Simulation summary

SrCu2As2(100) [P4/nmm], 10.6 Å thick film
functional: r²SCAN
work function: 3.93 eV

CaAuZn2(010) [Cmcm], 9.9 Å thick film
functional: LDA
work function: 3.05 eV

Mg2Zr2Zn, (001) film, about 10 Å thick (on the ordered crystal's own axes), with Cd for the outermost Mg
functional: vdW-DF2
work function: 4.00 eV

AgCu3In(001) [P-1], 18.2 Å thick film
functional: LDA
work function: 4.59 eV

ZrNb2C2, thin (100)-oriented layer, thickness ≈ 10 Å, indices referred to the ordered cell, Ge substituted for the outermost C
functional: r²SCAN
work function: 4.58 eV

Sr6MgAg(100) [I4/mmm], 11.4 Å thick film
functional: BLYP
work function: 0.96 eV

Ir(311), 13.9 Å thick film
functional: PBEsol
work function: 5.37 eV
experiment: Ir (fcc, Fm-3m): work function = 5.03 eV (thermal work function)

Y2C(001) [Fd-3m], 12.8 Å thick film
functional: LDA
work function: 2.31 eV
experiment: Y2C (R-3m): work function = 2.9 eV (polycrystal, photoelectron spectroscopy)

Ni2AuIn4(10-11) [R-3m], 7.2 Å thick film
functional: HSE06
work function: 3.99 eV

La3Ag2Zn(101) [P4/mmm], 10.6 Å thick film
functional: LDA
work function: 3.27 eV

Co2Hf3Ge4(010) [C2/m], 6.0 Å thick film
functional: HSEsol
remark: doubtful
work function: 4.39 eV

Ti3MoCu2 [P4/mmm], (101) surface, 11.8 Å film
functional: r²SCAN
work function: 4.04 eV

Ca2Cu3, thin (10-10)-oriented layer, roughly 11 Å in thickness, outermost Ca sites occupied by Li
functional: PBEsol
work function: 3.58 eV

Pt2Ni(100) [I4/mmm], 4.1 Å thick film
functional: PBEsol
work function: 5.15 eV

Cr5Al(100) [Cmmm], 8.2 Å thick film
functional: N12
remark: doubtful
work function: 4.54 eV

Ag8Cu, (001) film, about 11 Å thick ({311} on the underlying cubic axes)
functional: PBEsol
work function: 4.38 eV